First-principles data

B3LYP+D3(BJ)-ATM gives SnTi<sub>2</sub>O<sub>6</sub> (C2) (+1.5% (001) biaxial strain) a calculated lowest direct bandgap of 5.564 eV.

SevenNet-l3i5 (machine-learned potential) predicts that A15 Mo3Si (Pm-3n) has a polycrystalline P-wave velocity of 6.445 km/s, a S-wave velocity of the polycrystalline material of 2.926 km/s and a θ<sub>D</sub> from elastic constants of 399.1 K. In experiments on Mo3Si (Pm-3n), the Debye temperature is 560 K (polycrystal, calorimetric, low-temperature specific heat).

DFT (r2SCAN) predicts that GaAlO<sub>3</sub> (Cm) (at 20 GPa) has a calculated energy gap of 4.4 eV. As measured, GaAlO3 (alloy, R-3c) has a band gap of 6.45 eV (film, XPS energy-loss onset).

DFT (PBEsol) gives ScAlGa<sub>2</sub>O<sub>6</sub> (R3) an electron effective mass m* of 0.37 m0.

DFT (PBEsol) gives ordered CoGe<sub>0.25</sub>Si<sub>0.75</sub> (R3) (-3.6% (10-10) biaxial strain) a total energy per atom referenced to zero strain of 40.70 meV per atom and an average in-plane normal stress (+ tensile, − compressive) of -17.00 GPa.

DFT (PBE) predicts that a 2D sheet of GeBi<sub>2</sub>S<sub>2</sub>Te<sub>2</sub> (remark: doubtful) has an EA of 5.3 eV.

optB88-vdW predicts that CdZnNb<sub>2</sub>S<sub>7</sub> (C2) (+1.5% (001) biaxial strain) (remark: doubtful) has an electron effective mass m* of 1.23 m0.

DFT (PBEsol) predicts that ordered AlP<sub>0.25</sub>Sb<sub>0.75</sub> (Pmm2) (+1% (001) biaxial strain) has an average volume per atom of 27 A^3/atom.

DFT (PBE) gives SrMg<sub>2</sub>P<sub>2</sub> (P-3m1) an elastic constant C<sub>33</sub> of 99.44 GPa and an elastic constant C<sub>44</sub> of 44.63 GPa.

PBE+D3 gives Ge3N2O3 (Cmc21) an electron effective mass m* of 0.20 m0.

DFT (PBE) gives ZrO<sub>2</sub> (Fm-3m) (fixed CeO<sub>2</sub> cell) a ⟨d<sub>NN</sub>⟩ of 2.369 Å and an average distance from the Zr site to its 8 nearest neighbors of 2.369 Å.

WC gives LuScSi<sub>2</sub>O<sub>7</sub> (C2) (+3.6% shear deformation between [010] and [001]) a calculated lowest direct bandgap of 4.811 eV.

DFT-LDA predicts that WReS<sub>4</sub> (P-6m2) has a DOS within ~0.2 eV of E<sub>F</sub> of 0.533 states/eV per atom.

PET-OMat-S (machine-learned potential) predicts that hcp La (P6<sub>3</sub>/mmc) (+1.6% (0001) biaxial strain) has an average volume per atom of 38 A^3/atom. Experiment gives unstrained La (Fm-3m) a volume of 37.13 Å³/atom (diffraction).

GFN1-xTB (tight binding) gives Mo<sub>3</sub>ZrS<sub>8</sub> (P-6m2) (remark: doubtful: it relaxed to a cell whose proportions differ from the given one's by over 8%; without LO-TO splitting) an ω<sub>max</sub>(Γ) of 390 cm⁻¹.

hybrid DFT (HSE06) gives a 2D sheet of Y<sub>2</sub>OSe<sub>2</sub> (fixed Bi<sub>2</sub>OSe<sub>2</sub> cell) a valence band maximum below the vacuum level of 5.2 eV.